DFT results

Calculations on ScY2AlO6 in P-6m2 with MACE-MPA-0 (machine-learned potential) yield a Hill shear modulus of 65.62 GPa, a VRH-averaged elastic modulus E of 171.8 GPa, an elastic stiffness coefficient c11 of 213.2 GPa, an elastic stiffness coefficient c12 of 112.7 GPa, an elastic stiffness coefficient c13 of 117.4 GPa and an elastic stiffness coefficient c33 of 227.2 GPa.

With LDA, we obtain for ordered Cd₀.₅Hg₀.₅Br₂ in C2/m a Hill shear modulus of 11.24 GPa, a VRH-averaged elastic modulus E of 29.73 GPa and a Poisson's ratio (Voigt–Reuss–Hill average) of 0.322.

With MACE-MPA-0 (machine-learned potential), we obtain for Zn₄Ga₂O₇ in P6₃/mmc a Hill shear modulus of 45.59 GPa, a VRH-averaged elastic modulus E of 123.9 GPa, an elastic stiffness coefficient c11 of 206.6 GPa, an elastic stiffness coefficient c12 of 139.1 GPa, an elastic stiffness coefficient c13 of 94.21 GPa and an elastic stiffness coefficient c33 of 251.7 GPa.

Calculations on ordered InP₀.₂₅As₀.₅Sb₀.₂₅ in I4̄2m with PBEsol yield a Hill shear modulus of 25.87 GPa, a VRH-averaged elastic modulus E of 66.98 GPa, an elastic stiffness coefficient c11 of 77.26 GPa, an elastic stiffness coefficient c12 of 42.78 GPa, an elastic stiffness coefficient c13 of 43.18 GPa and an elastic stiffness coefficient c33 of 76.08 GPa.

Calculations on MoRh₃ in Pm3̄m (using the NbRh₃ cell parameters) with MACE-MPA-0 (machine-learned potential) yield a Hill shear modulus of 143.2 GPa, a VRH-averaged elastic modulus E of 356.2 GPa, an elastic stiffness coefficient c11 of 388.1 GPa, an elastic stiffness coefficient c12 of 153.6 GPa, an elastic stiffness coefficient c44 of 163.7 GPa and a Poisson's ratio (Voigt–Reuss–Hill average) of 0.244.

Calculations on HgZn3S3Se in P3m1 with PET-OMat-S (machine-learned potential) yield a Hill shear modulus of 24.61 GPa, a VRH-averaged elastic modulus E of 64.73 GPa, an elastic stiffness coefficient c11 of 87.62 GPa, an elastic stiffness coefficient c12 of 41.15 GPa, an elastic stiffness coefficient c13 of 38.30 GPa and an elastic stiffness coefficient c33 of 118.2 GPa.

With r²SCAN, we obtain for α-quartz germania in P3₁21 a Hill shear modulus of 27.23 GPa, a VRH-averaged elastic modulus E of 67.01 GPa, an elastic stiffness coefficient c11 of 62.36 GPa, an elastic stiffness coefficient c12 of 23.83 GPa and an elastic stiffness coefficient c13 of 25.27 GPa. Experiment gives it a C11 of 64 GPa (single crystal, Brillouin scattering), a C12 of 22 GPa (single crystal, Brillouin scattering) and a C13 of 32 GPa (single crystal, Brillouin scattering). Experiment gives GeO2 (amorphous) a Young's modulus of 43.1 GPa. Experiment gives GeO2 (tetragonal, P42/mnm) a shear modulus of 150 GPa (isotropic average).

Calculations on hexagonal diamond silicon with PBEsol yield a Hill shear modulus of 60.13 GPa, a VRH-averaged elastic modulus E of 148.6 GPa, an elastic stiffness coefficient c11 of 184.9 GPa, an elastic stiffness coefficient c12 of 54.22 GPa and an elastic stiffness coefficient c13 of 38.90 GPa. Measurements on Si (Fd-3m) find a shear modulus of 66.2 GPa and a Young's modulus of 160 GPa (300 K, nominal value).